{"compound": "Sc2Zr3MoN6", "space_group": "No. 12", "method": "PBEsol", "atomic volume [Å3/atom]": 11.2}
{"compound": "Mo2Zn", "space_group": "P21/m", "method": "r²SCAN", "density [g/cc]": 9.42, "decomposition energy (negative if stable) [meV per atom]": 86, "cohesive energy [eV/atom]": 4.19, "density of states at the Fermi energy [per eV per atom]": 0.46}
{"compound": "Er2Pt9Ga3", "space_group": "No. 139", "method": "r²SCAN", "remark": "4f moments left out", "magnetization M [μB/atom]": 0.00}
{"compound": "Pd3Al4Ge", "space_group": "No. 160", "system": "pH: 7", "method": "a Pourbaix diagram (r2SCAN, with tabulated energies of ions and oxides)", "thermodynamic driving force for aqueous decomposition at pH 7 and a potential of 1.23 V [eV/atom]": 4.52, "fraction of non-O, non-H atoms dissolved or released as gas at pH 7 and 1.23 V [%]": 0.00, "volume ratio of oxygen-containing solid products to the parent phase at pH 7 and 1.23 V": 2.0}
{"compound": "GaHfSe3", "space_group": "No. 194", "method": "r2SCAN+rVV10", "rigidity modulus [GPa]": 23, "tensile modulus [GPa]": 57}
{"compound": "La2Mo2O7", "space_group": "No. 58", "method": "r2SCAN+U", "calculated direct band gap [eV]": 1.23}
{"compound": "NaLiBa3Ca5B6N12", "space_group": "Cm", "method": "r²SCAN", "density [g/cc]": 3.54, "decomposition energy (negative if stable) [meV per atom]": 9, "cohesive energy [eV/atom]": 5.33}
{"compound": "(021) LiCaCuSi surface", "space_group": "No. 59", "method": "r²SCAN", "work function φ [eV]": 3.19}
{"compound": "Li2Te2O5", "space_group": "No. 4", "method": "r²SCAN", "density [g/cc]": 4.78, "decomposition energy (negative if stable) [meV per atom]": 67, "cohesive energy [eV/atom]": 3.91}
{"compound": "Ni3InN", "space_group": "P63/mmc", "system": "(11-22) surface", "method": "BEEF-vdW, on RPBE's structures", "adsorption energy ΔE_H calculated with the BEEF-vdW functional [eV]": -0.80}
{"compound": "UTaN3", "space_group": "No. 62", "method": "r²SCAN", "density [g/cc]": 12.26, "decomposition energy (negative if stable) [meV per atom]": 21, "cohesive energy [eV/atom]": 7.04}
{"compound": "Ni2FeTe4", "space_group": "No. 12", "method": "r²SCAN", "density [g/cc]": 7.55, "decomposition energy (negative if stable) [meV per atom]": 71, "cohesive energy [eV/atom]": 3.42, "density of states at the Fermi energy [per eV per atom]": 0.62}
{"compound": "NbSe2Br2", "space_group": "No. 12", "method": "r2SCAN+D4", "density [g/cc]": 5.20, "decomposition energy (negative if stable) [meV per atom]": -15}
{"compound": "(110) KBaPdTaO6 surface", "space_group": "No. 216", "method": "r2SCAN+rVV10", "γ_surf [J m⁻²]": 1.62}
{"compound": "(1-10) Mn2Cr5SbO12 surface", "space_group": "No. 2", "method": "r2SCAN+U", "γ_surf [J m⁻²]": 1.31}
{"compound": "Ca2LaNi5", "space_group": "No. 164", "method": "r2SCAN+rVV10", "atomic volume [Å3/atom]": 20.8}
{"compound": "Hf2TaSe6", "space_group": "No. 162", "method": "r2SCAN+D4", "area-normalized exfoliation energy [meV/Å^2]": 16.1, "non-dispersion part of the exfoliation energy [meV/Å^2]": 5.4}
{"compound": "Pr2PdTiO7", "space_group": "Imma", "method": "PBEsol", "rigidity modulus [GPa]": 90, "tensile modulus [GPa]": 234}
{"compound": "(001) Ti2O3(HF)(OH)F·2H2O surface", "space_group": "No. 2", "method": "r2SCAN+rVV10", "ionization potential (semilocal DFT) [eV]": 8.49, "semilocal EA [eV]": 5.33}
{"compound": "(01-12) In2Se surface", "space_group": "No. 164", "method": "r2SCAN+rVV10", "γ_surf [J m⁻²]": 0.40}
{"compound": "Sc5Se5S3", "space_group": "No. 4", "method": "r2SCAN+rVV10", "formation energy per atom [eV/atom]": -1.89}
{"compound": "La3SnN", "space_group": "Pm-3m", "system": "(211) surface", "method": "r²SCAN", "work function φ [eV]": 2.40}
{"compound": "(11-2) MnAg3Au2 surface", "space_group": "No. 12", "system": "slab: large", "method": "r²SCAN", "E_ad of H using r²SCAN [eV]": 0.06, "adsorption energy of CO calculated with the r²SCAN functional [eV]": -0.67, "r2SCAN adsorption energy of H relative to that of CO [eV]": 0.73}
{"compound": "Hf2ZrSe6", "space_group": "No. 164", "method": "r2SCAN+D4", "magnetization M [μB/atom]": 0.00}